Computed values

formula & symmetry & functional & remark & result & experiment \\
\hline
rhombohedral GdLu3S6 & R3, #146 & GGA-PBE & - & computed direct band gap 1.80 eV & - \\
MgSnO3 & R3c & r²SCANh & - & computed direct band gap 4.27 eV; mass density 5.76 g/cm^3; energy relative to competing phases 6 meV per atom & - \\
monoclinic TiAs2SeS4 & C2, #5 & HSE06 & - & computed direct band gap 0.71 eV & - \\
Mg(OH)2 & Pmn21 & GGA-PBE & - & computed direct band gap 4.30 eV & - \\
triclinic Lu2Zr3O9 & P1, #1 & HSE06 & - & computed direct band gap 5.79 eV & - \\
LiScSi2O6 & C2/c & HSE06 & - & computed direct band gap 7.20 eV & - \\
tetragonal RbPrTa2O7 & P4/mmm, #123 & HSE06 & 4f levels left out & computed direct band gap 4.06 eV & - \\
monoclinic KAuTe2 & C2/m, #12 & HSEsol & - & computed direct band gap 1.13 eV; mass density 5.76 g/cm^3; energy relative to competing phases 92 meV per atom & - \\
orthorhombic Sr5CaPb3 & Imm2, #44 & HSE06 & - & computed direct band gap 0.81 eV & - \\
monoclinic BaFeO3 & C2/m, #12 & r²SCAN+U & - & computed direct band gap 1.93 eV & - \\
IrTeI & F-43m & HSE06 & - & computed direct band gap 1.71 eV & - \\
monoclinic KBeSbF6 & P2_1, #4 & HSE06 & - & computed direct band gap 6.97 eV & - \\
NaMn2TlAs2 & P4/nmm & r²SCAN & - & computed direct band gap 0.38 eV & - \\
orthorhombic BaAu2SnS4 & I222, #23 & HSE06 & - & computed direct band gap 2.28 eV; mass density 5.93 g/cm^3; energy relative to competing phases -10 meV per atom & BaAu2SnS4 (orthorhombic, C2221): density 6.34 g/cm³ (calculated from lattice parameters) \\
trigonal CaCuI3 & P-3m1, #164 & HSE06 & - & computed direct band gap 3.49 eV & - \\
orthorhombic SrAlTaO5 & Cmme, #67 & HSE06 & - & computed direct band gap 5.46 eV; mass density 4.99 g/cm^3; energy relative to competing phases 135 meV per atom & - \\
orthorhombic BaMnSi2O6 & Fdd2, #43 & r²SCAN+U & - & computed direct band gap 3.46 eV & - \\
monoclinic Na3LuSnO5 & C2/m, #12 & HSE06 & - & computed direct band gap 4.45 eV & - \\
Rb2MgGeTe4 & I-42m & HSE06 & - & computed direct band gap 1.67 eV & - \\
rhombohedral Na2Li2CaP2 & R-3m, #166 & HSE06 & - & computed direct band gap 2.07 eV & - \\
monoclinic cadmium metaborate & C2/c, #15 & HSE06 & - & computed direct band gap 5.70 eV & - \\
trigonal magnesium fluorosilicate & P312, #149 & HSE06 & - & computed direct band gap 10.25 eV; mass density 2.11 g/cm^3; energy relative to competing phases 84 meV per atom & - \\
cubic Cs2MgGeF6 & Fm-3m, #225 & HSE06 & - & computed direct band gap 6.53 eV & - \\
tetragonal cesium magnesium iodide & I4/mcm, #140 & HSE06 & - & computed direct band gap 2.57 eV & CsMgI3 (CsNiCl3 type, P63/mmc): band gap 4.8 eV (approximate value) \\
CsIn4I5 & R-3m & HSE06 & - & computed direct band gap 1.97 eV & - \\
hexagonal CsAuTe & P6_3/mmc, #194 & HSE06 & - & computed direct band gap 0.08 eV & - \\
monoclinic MgBe2Se3 & Cc, #9 & HSE06 & - & computed direct band gap 4.35 eV & - \\
monoclinic cesium tungstate & C2/m, #12 & HSE06 & - & computed direct band gap 6.37 eV & - \\
orthorhombic K2AgAuO4 & Immm, #71 & HSE06 & - & computed direct band gap 3.03 eV & - \\
tetragonal strontium magnesium molybdate & I4/m, #87 & r²SCANh & - & computed direct band gap 3.42 eV; mass density 5.33 g/cm^3; energy relative to competing phases -34 meV per atom & band gap 2.7 eV (powder, diffuse reflectance) \\
trigonal AgLuTe2 & P3m1, #156 & HSE06 & - & computed direct band gap 2.43 eV; mass density 7.13 g/cm^3; energy relative to competing phases 11 meV per atom & density 8.06 g/cm³ (trigonal, CuScS2 type, X-ray) \\
monoclinic potassium pyrocarbonate & P2_1, #4 & HSE06 & - & computed direct band gap 7.00 eV & - \\